formula & space group & system & functional & remark & calculated band-gap energy [eV] & observed \\
\hline
Mg2ZnO3 & P3m1 & -0.8% biaxial strain in the (0001) plane & HSE06@PBE & - & 3.84 & - \\
NiPt$_{2}$IrSi$_{4}$ & Pm & under biaxial strain of +1% in the (010) plane & LAK & - & 0.00 & - \\
Ta5Ge3 & P63/mcm & on the lattice of Ta5Si3 & DFT (PBE) & - & 0.00 & unstrained Ta5Ge3 (α, I4/mcm): band gap 0 eV (metallic, no gap) \\
Ir$_{2}$TiLi & Fm$\bar{3}$m & - & DFT (PBE) & - & 0.00 & - \\
K2NiF4-type ZrSr$_{2}$O$_{4}$ & - & -2.4% strain applied along the [001] axis & WC & - & 2.96 & - \\
NbSe2 & - & sheet, -1.2% biaxial strain in its plane & GFN1-xTB (tight binding) & - & 0.00 & - \\
TiSiC$_{2}$ & Pm & ordering with Pm symmetry, 67% of pairs unlike & PBE0 & - & 2.36 & - \\
Hf$_{3}$Ge$_{2}$ & P4/mbm & +3.6% strain applied along the [110] axis & TPSS & - & 0.00 & unstrained Hf3Ge2 (P4/mbm): band gap 0 eV (metallic, no gap) \\
TiZrPb$_{2}$O$_{6}$ & Amm2 & - & PBE+U & - & 2.32 & - \\
PbO & - & sheet, on the lattice of SnO & DFT (PBEsol) & doubtful: it relaxed to a cell whose proportions differ from the given one's by over 8% & 2.40 & - \\
ordered Hf$_{0.5}$Ti$_{0.5}$O$_{2}$ & P$\bar{4}$2$_{1}$m & under biaxial strain of -1.2% in the (001) plane & r2SCAN meta-GGA & - & 2.79 & Hf0.5Ti0.5O2 (orthorhombic, Pbcn): optical gap 3.42 eV (film, as deposited, indirect allowed transition, XPS Hf:Ti 0.48:0.52, optical absorption) \\
CdC$_{6}$ & P6/mmm & at a pressure of 6 GPa & HSE06 hybrid DFT & doubtful: the step to a band edge, which was taken from another method's bands, may not hold here & 0.00 & - \\
Mo$_{2}$NbS$_{3}$Se$_{3}$ & P3m1 & under biaxial strain of +0.75% in the (0001) plane & TPSS & - & 0.00 & - \\
KLiN$_2$Sn & P$\bar{4}$m2, No. 115 & (100)-plane biaxial strain: +0.5% & HSE06@PBE & - & 1.51 & - \\
Pt$_{2}$Ti$_{2}$SSe$_{7}$ & P3m1 & - & PW91 & - & 0.00 & - \\
VPb$_{2}$InO$_{6}$ & Amm2 & lattice fixed to that of ScPb$_{2}$VO$_{6}$ & DFT (PBEsol) & - & 1.90 & - \\